{"formula": "RuIrCo3", "case": "(010) film, ca. 7 Å thick, in the ordered crystal's own setting, outermost Co sites occupied by Rh", "xc": "hybrid DFT (HSE06)", "calculated band-gap energy [eV]": 0.00}
{"formula": "La3AuAg3", "sg": "Imm2", "xc": "HSE03", "calculated band-gap energy [eV]": 0.00}
{"formula": "CoTe2", "sg": "C2/m", "case": "(100) surface, 9.6 Å film", "observed": "bulk CoTe2 (Pnnm): band gap 0 eV (a metal, no gap)", "xc": "hybrid DFT (HSE06)", "calculated band-gap energy [eV]": 0.00}
{"formula": "orthorhombic Mg3WN3", "sg": "No. 63", "xc": "hybrid DFT (HSE06)", "remark": "doubtful", "calculated band-gap energy [eV]": 1.03}